Pd1 Si2 Sr1 [Cmcm] | r2SCAN+SOC | density of states within about 0.2 eV of the Fermi level 0.407 states/eV per atom
C3H20N4O10 [Fmm2], at 4 GPa | rVV10 | calculated smallest direct gap 4.985 eV
C14H14N4O4 [P-1], biaxial ε_∥ = -1.5%, (001) plane | rVV10 | calculated band gap 1.66 eV
Mn3MoO6 [R-3] | HSEsol (remark: doubtful: the result may have an error that comes from the set-up or the analysis) | reflectance at 589 nm 44.52 % | refractive index at 589 nm 2.322 | extinction coefficient at 589 nm 2.389
Cd1 Cu1 Mn2 [F-43m] | DFT-r2SCAN | energy of formation 0.05 eV per atom
Al7 Nb2 Ni2 Ta1 [Cm], pressure: 4 GPa | DFT-r2SCAN | lattice constant a 13.43 Å | lattice constant b 5.352 Å | lattice constant c 4.887 Å | density 6.381 g/cm³ | mean distance to the nearest neighbour 2.629 Å | shortest distance from Ta to its first shell of neighbours 2.681 Å
C1 Na2 O3 [P63/mmc], biaxial ε_∥ = -1%, (0001) plane | DFT-HSE06 | volume 12.2 Å³ per atom [measured: unstrained C1 Na2 O3 (C2/m): volume = 11.52 Å³/atom (diffraction)]
Mg3 S4 Se2 Zn3 [P3m1], uniaxial strain ∥ [1-100]: +2%, transverse dimensions constant | DFT-PBEsol | hole mass (harmonic mean over directions) 0.442 m_e | energy relative to the unstrained cell 2.331 meV/atom | uniaxial stress, positive in tension 1.823 GPa
C6 Ti1 W3 Zr2 [P4mm], biaxial ε_∥ = -1%, (100) plane | DFT-r2SCAN | density of states within about 0.4 eV of the Fermi level 0.379 states/eV per atom | energy relative to the unstrained cell 4.025 meV/atom | mean in-plane stress, positive in tension -5.631 GPa
BaSrAg2BiSb [Imm2] | DFT-r2SCAN | density 6.864 g/cm³ | mean distance to the nearest neighbour 3.064 Å | lattice constant a 4.884 Å | lattice constant b 18.07 Å | lattice constant c 8.458 Å | mean distance from the Bi site to its 3 nearest neighbours 2.820 Å
ScCu2O4 [I41/a], on the lattice of GdCu2O4 | DFT-HSE06 | net moment 0.14 μB per atom
As2 Ca1 Ge1 O8 [C2/m] | DFT-HSE06 | calculated smallest direct gap 4.844 eV
Al3 As2 Cu1 S2 [P-4m2], keeping the CuAl3As2Se2 lattice | PET-OMat-S (machine-learned potential) | elastic constant C44 43.64 GPa | Poisson's ratio (Hill average) 0.203 | longitudinal speed of sound in a polycrystal 5.396 km/s | transverse speed of sound in a polycrystal 3.292 km/s | elastic Debye temperature 381.5 K
C3H3IO2 [Cmce] | r2SCAN+rVV10 | mean electron mass 1.91 electron masses
Ag1 Pt4 Sb3 Sr2 [P-4m2], uniaxial strain ∥ [001]: -4.5%, transverse dimensions constant | DFT-PBEsol | energy relative to the unstrained cell 23.41 meV/atom | uniaxial stress, positive in tension -7.648 GPa
Rh2CoAl3 [P4/mmm] | MACE-MPA-0 (machine-learned potential) | lowest optical phonon at the zone centre (negative if imaginary) 108.9 cm⁻¹
cubic KNbO3 | LAK (remark: doubtful) | mean electron mass 0.44 electron masses
Al1 B2 O6 Y1 [R-3] | DFT-r2SCAN | volume 9.7 Å³ per atom
Co6 Ga4 Mn1 Mo1 [I4/mmm] | DFT-PBEsol | density 9.224 g/cm³ | mean distance to the nearest neighbour 2.474 Å | lattice constant a 4.066 Å | lattice constant c 17.06 Å | mean distance from the Mo site to its 8 nearest neighbours 2.477 Å
Nb1 Pd1 [P4/nmm] | PET-MAD-S 1.6 (machine-learned potential) | volume 16.6 Å³ per atom
Sn3As4 [P-43m], at 2 GPa | MACE-MPA-0+D3(BJ) (machine-learned potential) | lowest optical phonon at the zone centre (negative if imaginary) 48.57 cm⁻¹
Ag2 Co2 In3 Sb3 [P3m1], pressure: 2 GPa | r2SCAN+SOC | volume 20.7 Å³ per atom
Ge1 O1 Ti3 [Pm-3m] | PBEsol+DMFT | largest lasting moment of a d shell in the paramagnet 0.432 μB | largest instantaneous moment of a d shell 1.653 μB | mass enhancement of the quasiparticles 1.470
S1 Zr1 [P63/mmc] | GFN1-xTB (tight binding) (remark: doubtful: it relaxed to a cell whose proportions differ from the given one's by over 8%) | bulk modulus 52 GPa